PW91 gives the (100) facet of tantalum niobium carbide Ta₂NbC₃ in C2/m, #12 (slab thickness = 6.7 Å) a computed band gap of 0.00 eV.

WC gives the (0001) facet of Lu in P6₃/mmc, #194 (slab thickness = 21.9 Å) (remark: doubtful: it includes the strain energy of another functional's geometry) a surface energy of 1.28 J/m².

PW91 gives the (110) facet of half-Heusler TiPtGe in F4̄3m, #216 (slab thickness = 10.5 Å) an electron affinity of 4.19 eV.

rSCAN predicts that a slab model of the (110) surface of WGeSi (with a thickness of about 12 Å) has a work function of 4.43 eV.

PET-OMat-S (machine-learned potential) gives L12 HfRh₃ a volume of 15.3 Å³ per atom. Experiment gives it a volume of 14.96 Å³/atom (diffraction).

PBE predicts that Zn incorporated on the B sublattice in In₂BAs₃ in P3m1, #156 (at a (0001) biaxial strain of +3% (ordered structure's axes), site fraction 1/4) has a lattice constant a of 4.190 Å.

PBE predicts that the (100) surface of PtPdGe2 in Pmn21 (9.1 Å film) has a density of states within about 0.2 eV of the Fermi level of 0.517 states/eV per atom.

PBE gives S incorporated on the N sublattice in Nb₂CN in Imm2, #44 (S doping level: 12.5%) a density of states within about 0.4 eV of the Fermi level of 0.480 states/eV per atom.

PBE predicts that the (10-10) surface of CoZn in P6/mmm (7.1 Å film) has a work function of 4.57 eV.

PBE gives the (010) surface of Ga4AlAs5 in Cm (4.1 Å film) a mean distance to the nearest neighbour of 2.434 Å, a distance between the film's outermost nuclei of 2.560 Å and a shortest distance between two atoms of 2.423 Å.

r2SCAN gives intermetallic Pt₃In₇ in Im3̄m, #229 a lattice constant a of 9.516 Å. In the lab, Pt3In7 (Im-3m) shows a = 9.432 Å (Ir3Ge7 type).

WC predicts that the (001) facet of rock-salt PbSe in Fm3̄m, #225 (slab thickness = 12.2 Å) has a computed band gap of 0.83 eV. As measured, bulk PbSe (rocksalt, Fm-3m) has a band gap of 0.26 eV (direct).